Simulation summary

InGa₂TeSe₂ [P3m1, trigonal] by r2SCAN+D3(BJ) -> theoretical smallest valence-to-conduction band gap at the same k-point 0.542 eV
rock-salt strontium oxide by rev-vdW-DF2 -> GH 59.63 GPa, aggregate Young's modulus Y (VRH) 146.1 GPa, elastic stiffness coefficient c11 176.1 GPa, elastic stiffness coefficient c12 44.62 GPa, elastic stiffness coefficient c44 55.86 GPa; vs experiment: shear modulus 58.69 GPa (rock salt, single crystal, 298 K, Hill average from single-crystal constants, ultrasonic pulse), Young's modulus 146.9 GPa (240 K, Hill average of single-crystal elastic constants), C11 175.47 GPa (rock salt, 298 K), C12 45 GPa (ultrasonic pulse-echo), C44 58 GPa